First-principles data

Crystal	Symmetry	Theory	Volume per atom [A^3/atom]	expt.
Ba2TlNbO6	Fm-3m	r²SCAN	15.0	-
orthorhombic BaF2	Pnma	r²SCAN	17.8	BaF2 (Fm-3m): volume 19.86 Å³/atom (diffraction)